First-principles data

Formula	Space group	Case	Theory	Remark	Result	measured
BiSb	R3m, rhombohedral	+1.5% (11-20) biaxial strain	DFT (PBEsol)	-	a-axis length 4.473 Å; lattice constant c 11.54 Å; density ρ 8.344 g/cm^3; average nearest-neighbor distance 3.008 Å; minimum first-shell coordination distance d_min of Sb 3.008 Å; maximum distance from Sb to its first-shell neighbors 3.476 Å	unstrained BiSb (R-3m): density 8.392 g/cm³ (284.15 K, specific gravity of Bi-Sb alloy)
GaIn3P4	Pmm2, orthorhombic	(001) in-plane biaxial strain of +3%, no out-of-plane cell relaxation	HSE06@PBE	-	calculated Eg 1.10 eV	In0.75Ga0.25P (P63mc): band gap 1.6 eV (nanostructure, 10 K, photoluminescence assigned to band-to-band emission)
B2 AuMg	-	-	DFT (PBEsol)	-	volume 17.3 Å3/atom	volume 17.48 Å³/atom (diffraction)
2H-AsGa	-	-	DFT (PBEsol)	-	volume 22.7 Å3/atom	AsGa (F-43m): volume 22.59 Å³/atom (diffraction)
HfSTe	-	atomically thin sheet, in-plane εxx = εyy = +0.5%	DFT-LDA	doubtful	electron work function 4.89 eV	-
Mo2P4TaW	Pmm2, orthorhombic	-0.8% (001) biaxial strain	r2SCAN meta-GGA	-	volume 14.6 Å3/atom	-
HfReV	Imma, orthorhombic	shear strain of +4.5% between the [001] and [100] directions	DFT (PBEsol)	-	average DOS within approximately ±0.2 eV of the Fermi level 0.517 states/eV per atom; strain energy 10.90 meV per atom; tangential stress 4.790 GPa	-
Al3InP4	P-43m	-	revPBE	-	calculated minimum direct band gap 1.809 eV	-
4H-CSi	-	initial structure: P63mc, variant 2	vdW-DF-cx	doubtful: it includes the strain energy of another functional's geometry	E_f -0.29 eV atom⁻¹	formation enthalpy -66.6 kJ/mol (4H)
CsCl-type FLi	-	-	r2SCAN meta-GGA	-	relative energy (rocksalt phase = 0) 314.6 meV per atom	-
S9SeSn4Ta	P3m1, trigonal	-	SevenNet-0 (machine-learned potential)	doubtful: it includes the strain energy of another functional's geometry	E_f -0.45 eV atom⁻¹	-
LiO6RbTa2	Pmm2, orthorhombic	uniaxial strain ∥ [100]: -1%	DFT (PBEsol)	-	maximum distance from Li to its first-shell neighbors 2.079 Å; strain averaged over the two transverse directions 0.248 %	-
Ge2LaRh2	I4/mmm, tetragonal	-	MACE-MPA-0 (machine-learned potential)	-	volume 19.0 Å3/atom	-
BrCu	-	atomically thin sheet	DFT (PBE)	-	E_vac − E_CBM 3.68 eV	-
HfO4Sn	Pnc2, orthorhombic	-	DFT (PBE)	-	calculated Eg 2.51 eV	-
O3RuSr	Imma, orthorhombic	-	vdW-DF-C09	-	average DOS within approximately ±0.2 eV of the Fermi level 0.536 states/eV per atom; spin polarization P close to the Fermi level -18.47 %; maximum spin magnetic moment on a single atom 1.155 μB	O3RuSr (perovskite, Pnma): ordered moment 1.4 μB (for Ru, neutron diffraction)
TaNSe	P21/c	-	MS2	doubtful: it includes the strain energy of another functional's geometry	E_f -0.71 eV atom⁻¹	-
V2NbN3	P-6	-	DFT-LDA	-	average DOS within approximately ±0.2 eV of the Fermi level 0.275 states/eV per atom	-
In2Te5	I4/m, tetragonal	-	DFT (PBE)	-	bulk modulus 12 GPa	-
AsGa6Sb5	P3m1, trigonal	-	MACE-MPA-0 (machine-learned potential)	-	arithmetic mean of the Voigt and Reuss shear moduli 25.52 GPa; Hill-averaged Young's modulus 65.33 GPa; elastic modulus C11 90.27 GPa; elastic modulus C12 32.42 GPa; elastic modulus C13 25.35 GPa; elastic modulus C33 98.24 GPa	-
Cs2HgSe	Fm-3m, cubic	-	r2SCAN meta-GGA	-	E_f -0.94 eV atom⁻¹	-
Al3La2O9Y	Cmmm, orthorhombic	+0.8% (001) biaxial strain	SevenNet-0 (machine-learned potential)	-	strain energy 1.476 meV per atom; direction-averaged in-plane stress σip (positive for tension) 2.700 GPa	-
ScLuO3	P-3m1	-	RPBE	-	me* 1.21 m0	-
GaBP2	P3m1	-	PET-OMat-S (machine-learned potential)	-	E_f -0.14 eV atom⁻¹	-
MgO2Zn	P-4m2, tetragonal	-	r2SCAN meta-GGA	-	E_f -2.23 eV atom⁻¹	-
GeSi11	C2	-	PET-OMAD-S (machine-learned potential)	-	frequency of the lowest Γ-point optical mode (negative values denote imaginary frequencies) 112.2 cm⁻¹	-
L21 GaMnNi2	-	-	DFT (PBE)	-	average DOS within approximately ±0.2 eV of the Fermi level 0.678 states/eV per atom; Fermi-surface average of vF 4.240 10⁵ m/s; spin polarization P close to the Fermi level -32.31 %; maximum spin magnetic moment on a single atom 3.252 μB	ordered moment 3.86 μB (L2_1, for Mn)
BiInSe3	-	atomically thin sheet, uniaxial strain of +2.4% in the sheet plane, transverse to the shortest primitive vector	HSE06@PBE	-	calculated Eg 1.22 eV	-
Ga2In2SeTe3	Fmm2, orthorhombic	+1.2% (001) biaxial strain	PET-OMAD-S (machine-learned potential)	-	strain energy 1.402 meV per atom; direction-averaged in-plane stress σip (positive for tension) 0.682 GPa	-
CsCl-type GdAg	Pm-3m	-	r²SCAN+rVV10	-	calculated Eg 0.00 eV	-
rock-salt ScS	Fm-3m	-	PET-MAD-S 1.6 (machine-learned potential)	-	volume 17.7 Å3/atom	volume 17.23 Å³/atom (diffraction)
CoSi	P63/mmc, hexagonal	-	GFN1-xTB (tight binding)	-	volume 12.9 Å3/atom	-